Within DFT (PBE), NbLi7O6 (R3, #146) (+2% biaxial strain in the (0001) plane) is found to have a hole effective mass (harmonic mean over directions) of 1.221 m_e. Within MACE-MPA-0 (machine-learned potential), ZrHfCo4Si4 (Cmmm, #65) (+3% uniaxial strain along [010], other dimensions held) is found to have a total energy per atom referenced to zero strain of 10.11 meV atom⁻¹ and a stress along the uniaxial loading direction (positive for tension) of 7.743 GPa. GeSi2C2 (R3m, #160) was studied in rVV10, where its DOS within ~0.2 eV of EF equals 0.188 states/eV per atom. InB7N4P4 (Pmm2, #25) was studied in PBE+D3(BJ), where its theoretical density equals 3.012 g/cm^3, its mean nearest-neighbor separation equals 1.607 Å, its unit-cell parameter a equals 5.962 Å, its lattice parameter b equals 6.585 Å, its unit-cell edge length c equals 5.201 Å and its ⟨dNN⟩ (In site, 3-fold coordination) equals 2.078 Å. Within rev-vdW-DF2, ReMoS4 (P-6m2, #187) is found to have a mean atomic volume of 18 Å³/atom. Within DFT (PBEsol), a sheet of SiP (+1% biaxial strain in its plane) is found to have a hole effective mass (harmonic mean over directions) of 0.485 m_e, a total energy per atom referenced to zero strain of 1.936 meV atom⁻¹ and an average in-plane stress σ2D (+ tensile, − compressive) of 1.057 N/m. Within PET-OMat-S (machine-learned potential), B4N3P (Cm, #8) (-1.5% biaxial strain in the (001) plane) is found to have a total energy per atom referenced to zero strain of 6.219 meV atom⁻¹ and a mean biaxial stress (tension positive) of -9.254 GPa. Within DFT (PBEsol), GaAl2P3 (Imm2) is found to have a theoretical density of 2.945 g/cm^3, a mean nearest-neighbor separation of 2.362 Å, a unit-cell parameter a of 3.864 Å, a lattice parameter b of 11.59 Å, a unit-cell edge length c of 5.457 Å and a ⟨dNN⟩ (P site, 4-fold coordination) of 2.365 Å. α-Si3N4 (P31c) was studied in DFT (PBEsol) (remark: without LO-TO splitting), where its top zone-centre optical mode equals 1014 cm-1. Experiment gives it a highest zone-centre phonon of 1034 cm⁻¹ (powder, Raman spectroscopy at room temperature). Within PBE+D3(BJ), TaBiTe4 (Pmn21, #31) (+1.6% biaxial strain in the (001) plane) is found to have a maximum first-shell bond length around tellurium of 3.148 Å and an ε⊥ (normal to the (001) plane) of -1.476 %. Within SCAN, ZrGa3 (I4/mmm) is found to have a DOS within ~0.2 eV of EF of 0.259 states/eV per atom and an average electron speed at the Fermi level of 7.957 10⁵ m/s. SnSr6GeO2 (Pmma, #51) (Pmma order with 67% unlike pairs) was studied in SevenNet-l3i5 (machine-learned potential), where its highest phonon frequency at q = 0 for the cell used in the calculation equals 269.2 cm-1 and its energy relative to the Imm2 ordering equals 0.873 meV atom⁻¹.